- ordered Sn₀.₂₅Ge₀.₇₅ (P4̄m2), biaxially strained by -0.5% in the (001) plane: r2SCAN strain normal to the (001) plane 0.373 %
- Ta₃V₃N₄ (P4mm): r2SCAN+SOC density of states within about 0.2 eV of the Fermi level 0.407 states/eV per atom
- ordered SrPdAuSi₀.₅Ge₁.₅ (C2): GAM volume 21.5 Å³ per atom
- Ti₂Ag₃ (C2/m): PBEsol net moment 0.41 μB per atom
- CsGeTeS₂ (P1): PBEsol lowest optical phonon at the zone centre (negative if imaginary) 31.95 cm⁻¹
- AuSCl (P1̄): r2SCAN+D3(BJ) energy of formation -0.30 eV per atom
- YInCu₂O₄ (R3̄m), (2+2) SL: SG4 theoretical band gap 0.46 eV
- Cu3Ti-type Cu₃Sn, biaxially strained by -0.8% in the (001) plane: PBEsol lowest optical phonon at the zone centre (negative if imaginary) 88.03 cm⁻¹
- ordered Mg₀.₄Hg₀.₂Zn₀.₄Te (R3m), at p = 1 GPa: r2SCAN theoretical smallest direct gap 1.109 eV
- NaCdPTe₄ (I4̄): mBJ mean electron mass 1.79 electron masses
- Mg₆NPAs₂ (Fm3̄m): SevenNet-l3i5 (machine-learned potential) longitudinal speed of sound in a polycrystal 5.079 km/s, transverse speed of sound in a polycrystal 2.274 km/s, elastic Debye temperature 287.5 K
- Ta3Sc2Zn (P4/mmm): r2SCAN energy of formation 0.15 eV per atom
- Sr₂As₂O₂S₃ (C2/m): MACE-MPA-0+D3(BJ) (machine-learned potential) (remark: without LO-TO splitting) top optical phonon 703 cm⁻¹
- ZrNbGe2Sb2 (P4mm): rev-vdW-DF2 volume 20.7 Å³ per atom
- ordered Mg₀.₂₅Cd₀.₂₅Zn₀.₅Se₀.₅S₀.₅ (C2), biaxially strained by -1.5% in the (001) plane: mBJ theoretical smallest direct gap 3.125 eV
- Zn2Ge2P3Sb (C2): HSE06 lowest optical phonon at the zone centre (negative if imaginary) 81.70 cm⁻¹
- alpha-CuGaO₂, uniaxial [0001] strain of +0.8%: r2SCAN volume 10.9 Å³ per atom [experimental value: unstrained CuGaO2 (R-3m): volume = 11.32 Å³/atom (diffraction)]
- Ca6TiS8 (Fm-3m): PBEsol volume 22.9 Å³ per atom
- LiCaScF₆ (P3): HSE06 elastic constant C33 125.4 GPa, elastic constant C44 54.95 GPa, Poisson's ratio (Hill average) 0.306, longitudinal speed of sound in a polycrystal 6.323 km/s, transverse speed of sound in a polycrystal 3.344 km/s, elastic Debye temperature 505.1 K
- CoIr₃Sb₄Te₄ (R3), biaxially strained by +2.4% in the (0001) plane: HSE06 volume 22.2 Å³ per atom
- In₂MnZnF₆ (Fm3̄m), biaxially strained by +1% in the (110) plane: r2SCAN volume 14.7 Å³ per atom
- InScB₂P₄ (I4̄2m): BEEF-vdW energy of formation -0.18 eV per atom
- ScAg₂Sb (P4/mmm): rev-vdW-DF2 density of states within about 0.2 eV of the Fermi level 0.345 states/eV per atom, mean Fermi velocity 5.389 10⁵ m/s
- YZnSi (I4₁md): HISS density of states within about 0.2 eV of the Fermi level 0.317 states/eV per atom, shear modulus (Hill average) 72.09 GPa, Young's modulus (Hill average) 172.1 GPa, elastic constant C11 184.4 GPa, elastic constant C12 39.67 GPa, elastic constant C13 44.55 GPa